crystal & symmetry & case & lab value & functional & remark & valence band maximum below the vacuum level [eV] \\
\hline
SrCd2As2 & P-3m1 & (10-11) surface plane, 10.2 Å film & - & DFT (PBE) & - & 3.8 \\
BN & P-6m2 & two-dimensional crystal, 2 layers & - & rev-vdW-DF2 & doubtful & 6.0 \\
hexagonal ZnTe & P63mc & (10-10) surface plane, 14.8 Å film & ZnTe (F-43m): ionisation energy 5.79 eV & DFT (PBEsol) & - & 5.1 \\
InTe & P63/mmc & two-dimensional crystal, 1 layer & - & r2SCAN+rVV10 & - & 5.7 \\
SiGe & P63/mmc & (0001) surface, 6.4 Å film, hydrogen-capped & - & HSE06@PBE & - & 5.1 \\
cubic Li2S & - & (111) surface plane, 16.5 Å film & - & DFT (PBEsol) & - & 4.7 \\
brookite (TiO2) & - & (010) surface plane, 9.3 Å film & TiO2 (phase not stated): ionisation energy 7.3 eV & DFT-LDA & - & 8.2 \\
In3As2Sb & P3m1 & (11-20) surface, 8.8 Å film & - & DFT-LDA & - & 4.9 \\
BaSeS & Cc & (010) surface plane, 4.9 Å film & - & DFT (PBE) & - & 5.3 \\
alpha-GeSe & - & two-dimensional crystal, 3 layers & GeSe (orthorhombic (GeS-type, Pnma)): ionisation energy 5.47 eV (photoemission) & LAK & - & 4.7 \\
Sn2GeSe6 & R-3 & sheet, 2 layers & - & HSE06 hybrid DFT & - & 6.3 \\
Tl3Br2I & P-6m2 & (11-20) surface, 9.1 Å film & - & r2SCAN meta-GGA & - & 5.3 \\
ordered InGa0.5Al0.5Se3 & Cm & two-dimensional crystal, 1 layer & - & DFT-LDA & - & 5.6 \\
ordered Al0.875Ga0.125Te0.25Se0.25S0.5 & - & two-dimensional crystal & - & RPBE & - & 5.1 \\
WMo2S4Se2 & Cm & two-dimensional crystal, 1 layer & - & DFT-LDA & - & 5.9 \\
ordered Sn0.5Ge0.5Bi2Te4 & C2/m & two-dimensional crystal, 1 layer & - & rVV10 & - & 5.2 \\
Al2PAs & R3m & (11-20) surface, 9.9 Å film & - & PBE+D3(BJ) & - & 5.5 \\
BiSbSeTe2 & - & neutral Te-on-Se antisite in a sheet, 35-atom cell & - & DFT (PBEsol) & doubtful & 4.3 \\
Y2CoAgSb2 & R3m & (11-20) surface plane, 4.6 Å film & - & DFT (PBEsol) & - & 3.5 \\
periclase (MgO) & - & (110) surface plane, 9.0 Å film & MgO (Fm-3m): ionisation energy 6.7 eV (MIES) & MS2 & - & 4.8 \\
CdCl2-type CoCl2 & - & two-dimensional crystal, 2 layers & - & rev-vdW-DF2 & - & 6.4 \\
anatase-type ZrO2 & I41/amd & (001) surface, 10.7 Å film & - & optB88-vdW & - & 5.9 \\
o-HfO2 & Pca21 & (010) surface plane, 5.1 Å film & - & DFT-LDA & - & 7.5 \\
cubic BAs & F-43m & (110) surface, 10.2 Å film & - & DFT-LDA & - & 5.3 \\